Computed values

VSiO4 (space group I4_1md, No. 109) | GGA-PBEsol (remark: doubtful) | mh* (harmonic average over directions): 6.831 m0
Ge3SSeTe (space group Cm, No. 8), +2.4% strain along the [001] axis, no transverse cell relaxation | HSE06@PBE | calculated minimum direct energy gap: 0.408 eV
In2CuNi (space group P2/m, No. 10) | MACE-MPA-0 (machine-learned potential) | enthalpy of formation: -0.10 eV per atom
In2SeS (space group Pm, No. 6), ε_[100] = -1%, uniaxial | PBE+D3(BJ) | E_strained − E_unstrained: 0.505 meV atom⁻¹ | longitudinal stress in uniaxial tension (+) or compression (−): -0.570 GPa
CdSe (space group Fm-3m) | LDA | Poisson's ratio (Voigt–Reuss–Hill average): 0.301 | polycrystalline P-wave velocity: 4.229 km/s | transverse acoustic velocity vT in polycrystalline form: 2.257 km/s | Debye temperature (elastic): 268.1 K; vs measured: CdSe (P63mc): Poisson's ratio = 0.37, longitudinal speed of sound = 3.86 km/s (300 K), transverse speed of sound = 1.622 km/s (polycrystal, 295 K, ultrasonic pulse-echo), Debye temperature = 180 K
fcc copper, +1.6% strain along the [110] axis, no transverse cell relaxation | GGA-PBEsol | mean nearest-neighbour distance: 2.519 Å | smallest first-neighbour distance of copper: 2.519 Å | longest Cu–neighbour distance in the first coordination sphere: 2.559 Å
HfCo6Ge4Si2 (space group P-6m2), +2% biaxial strain in the (11-20) plane, other dimensions held | r²SCAN | mean nearest-neighbour distance: 2.431 Å | smallest first-neighbour distance of silicon: 2.393 Å | longest Si–neighbour distance in the first coordination sphere: 2.420 Å
PdCo2 (space group P-3m1, No. 164), -3% (0001) biaxial strain | MEAM (force field) (remark: without LO-TO splitting) | highest phonon wavenumber at q = 0 (without LO–TO splitting): 293 cm-1
rhombohedral TaBiBa2O6 | LDA | conduction-band effective mass: 0.46 m0
AlB2N3 (space group Cm, No. 8) | rev-vdW-DF2 | calculated minimum direct energy gap: 3.508 eV
In5P3As2 (space group Cm, No. 8), ε_[010] = +1.2%, uniaxial | r²SCAN | longest As–neighbour distance in the first coordination sphere: 2.641 Å | mean ε_trans: -0.331 %
Ni4Pd3Ge4Si (space group I4mm, No. 107) | PET-OMat-S (machine-learned potential) (remark: without LO-TO splitting) | highest phonon wavenumber at q = 0 (without LO–TO splitting): 317 cm-1